DFT results

mBJ predicts that BeOsSi in I4mm (remark: doubtful) has a directional harmonic mean hole mass ⟨1/m_h*⟩⁻¹ of 0.188 mₑ.
DD-r2SCANH gives AgAlClBr3 in P1 a calculated band-gap energy of 6.2 eV.
MACE-MPA-0+D3(BJ) (machine-learned potential) gives Ge1 Hg1 K2 Se4 in I-42m, tetragonal a V/N of 27 Å^3/atom.
HSE06 predicts that Ba1 Sn5 in P6/mmm, hexagonal has a V/N of 30 Å^3/atom.
HSE06+D3 predicts that N in C2/c (at 4 GPa) has a calculated lowest direct band-gap energy E_dir of 9.204 eV and a directional harmonic mean hole mass ⟨1/m_h*⟩⁻¹ of 3.320 mₑ. Measurements on N2 (Pa-3) find an optical gap of 8.5 eV (film, 6 K, VUV absorption).
r2SCAN predicts that Ag3 Au1 La1 Si2 in Amm2, orthorhombic (remark: doubtful: it includes the strain energy of another functional's geometry) has a formation energy per atom of -0.4 eV per atom.
HSE06+D3 gives S2 Zr1 in P63mc, hexagonal (-0.5% biaxial strain in the (0001) plane) a calculated band-gap energy of 1.9 eV. When unstrained S2 Zr1 (P-3m1) is measured, the band gap is 1.7 eV.
MACE-MPA-0+D3(BJ) (machine-learned potential) gives ordered Sc0.2Al0.4Ga0.4N in I-4m2, tetragonal (-0.5% biaxial strain in the (001) plane) a V/N of 12 Å^3/atom.
PBEsol+DMFT gives MnNb2Se6 in C2/m (remark: not the ground state) a max. long-lived d moment (PM state) of 3.408 Bohr magnetons and a maximum equal-time d-shell moment of 3.589 Bohr magnetons.
MACE-MPA-0 (machine-learned potential) predicts that Ag3 K1 Li2 O6 in C2/m, monoclinic has a formation energy per atom of -0.8 eV per atom.
MS-B86bl gives Rh7 Ti1 in Fm-3m, cubic (-2% biaxial strain in the (110) plane) (remark: doubtful: the k-mesh, or the interpolation on it, may be too coarse) an electronic DOS in a window of about ±0.2 eV centered on the Fermi energy of 0.797 states/eV per atom.
HSE06 predicts that HfZrCu2Ga2 in P-6m2 (+1% uniaxial strain along [0001]) has an electronic DOS in a window of about ±0.4 eV centered on the Fermi energy of 0.510 states/eV per atom, an energy relative to the unstrained structure of 0.275 meV atom⁻¹ and a σ (uniaxial, tension positive) of 1.087 GPa.